First-principles data

Ni2AgIn2 in P3m1 by hybrid DFT (HSE06) → incompressibility 104 GPa
molybdenum diselenide in C2/m, at 1.5 gigapascals by optPBE-vdW → calculated band gap 0.00 eV [expt.: MoSe2 (2H, P63/mmc) at ambient pressure: band gap 1.1 eV (indirect, bulk)]
C8H6N2O2Te4 in P-1, (010) in-plane biaxial strain of +3%, no out-of-plane cell relaxation by rVV10 → E(ε) − E(0) 2.505 meV per atom, mean biaxial stress (tension positive) 0.786 GPa
TiRu4Al3 in Cmcm by DFT (PBEsol) (remark: doubtful: it relaxed to a cell whose proportions differ from the given one's by over 8%) → V/N 13.5 Å³/atom
MgZn5S4Se2 in P3m1, at 3 gigapascals by AK13 → harmonic average of the effective mass of holes over crystal directions 0.593 m_e
Zn3STe2 in Imm2 by r2SCAN0 → calculated band gap 3.10 eV
AcMnTeO6 in P-31m by DFT (PBEsol) (remark: not the ground state) → net magnetic moment μ 0.33 μB/atom
ScNb3C2P2 in P3m1 by MACE-MPA-0 (machine-learned potential) → V/N 14.0 Å³/atom
Fe5Si in C2/m, no spin by optB86b-vdW → electronic DOS in a window of about ±0.2 eV centered on the Fermi energy 1.603 states/eV per atom
Nb2MnPd9 in P4/mmm by r2SCAN+rVV10 → V/N 15.0 Å³/atom
Ba4N2HCl in R-3m by DFT (PBEsol) → me* 0.72 m_e
Ta8Ge in I4/mmm by DFT (r2SCAN) (remark: doubtful: the cell is unstable against strain in DFT) → elastic stiffness coefficient c11 210.6 GPa, elastic stiffness coefficient c12 241.1 GPa, elastic stiffness coefficient c13 155.9 GPa, elastic stiffness coefficient c33 282.1 GPa, elastic stiffness coefficient c44 88.69 GPa
Bi6O8Te in R-3 by MACE-MPA-0 (machine-learned potential) → min. optical phonon freq. at Γ (imag. as negative) -32.65 cm-1
ZrNiGa in P-62m by WC (remark: doubtful: it includes the strain energy of another functional's geometry) → formation energy per atom -0.70 eV atom⁻¹
Zn4SeTe2S in Cm, uniaxial strain ∥ [001]: +1.6%, transverse dimensions constant by GLLB-SC → harmonic average of the effective mass of holes over crystal directions 0.303 m_e
Ca3Cu2O5 in Immm, +0.5% biaxial strain in the (010) plane by DFT (r2SCAN) → a-axis lattice constant 3.237 angstrom, cell parameter along the b axis 3.798 angstrom, unit cell dimension c 19.95 angstrom, calculated density 4.431 g/cc, mean nearest-neighbour distance 2.060 angstrom, shortest O nearest-neighbour distance 1.899 angstrom
Hf3ZrNi4Ga2Sb2 in C2, -2.4% uniaxial strain along [001] by hybrid DFT (HSE06) → calculated smallest direct gap 0.552 eV, E(ε) − E(0) 7.845 meV per atom, tension-positive uniaxial stress -5.934 GPa
B2 RhGa in Pm-3m by DFT (r2SCAN) → formation energy per atom -0.72 eV atom⁻¹ [expt.: formation enthalpy -146.4 kJ/mol (powder, high-temperature direct synthesis calorimetry)]
copper(I) dichromate in C2/m by DFT (r2SCAN) → V/N 12.5 Å³/atom
Pb3Cd2Se2Te3 in Immm by hybrid DFT (HSE06) → calculated band gap 0.68 eV
Hf3PbC2 in P63/mmc by DFT (r2SCAN) → electronic DOS in a window of about ±0.4 eV centered on the Fermi energy 0.251 states/eV per atom
Cu2Sn2PBi3 in C2 by DFT (r2SCAN) → a-axis lattice constant 12.68 angstrom, cell parameter along the b axis 6.547 angstrom, unit cell dimension c 5.867 angstrom, calculated density 7.368 g/cc, mean nearest-neighbour distance 2.476 angstrom, lattice angle β of the conventional cell 108.9 deg
Cs3KRb2Te6 in Imm2 by PBEsol+D3 → me* 0.30 m_e
CuAu-I-type PtMn by SCAN (remark: doubtful: the run may have ended in a false, metastable or unconverged electronic or spin state) → electronic DOS in a window of about ±0.4 eV centered on the Fermi energy 0.364 states/eV per atom
Ta5V3N8 in Amm2 by MACE-MPA-0 (machine-learned potential) → formation energy per atom -1.05 eV atom⁻¹
C6H16Al2Cl4N2 in P-1 by HSE06+BSE → electron–hole binding energy of the lowest direct excitonic state 1.705 eV, energy of the first bright exciton 5.826 eV, refractive index at λ = 589 nm from the Bethe–Salpeter equation 1.694
PbSrInSbO6 in F-43m, on the lattice of PbSrBiSbO6 by DFT (r2SCAN) → me* 0.21 m_e
C10H2CuF12O4 in P-1, at 4 gigapascals by HSE06+D3(BJ) → calculated band gap 3.71 eV
C26H17F2NO4 in P-1, at 4 gigapascals by HSE06+D3(BJ) (remark: doubtful: the cell isn't fully relaxed; without LO-TO splitting) → highest-frequency Γ mode without LO–TO splitting 3325 cm-1
Pb2SrCaSe4 in P2/m by evGW@r2SCAN → calculated band gap 2.36 eV
CdZnSeTe in R3m by Stillinger-Weber (force field) → V/N 27.8 Å³/atom
BaGeV2O8 in P-3m1 by DFT (r2SCAN) (remark: doubtful) → harmonic average of the effective mass of holes over crystal directions 1.975 m_e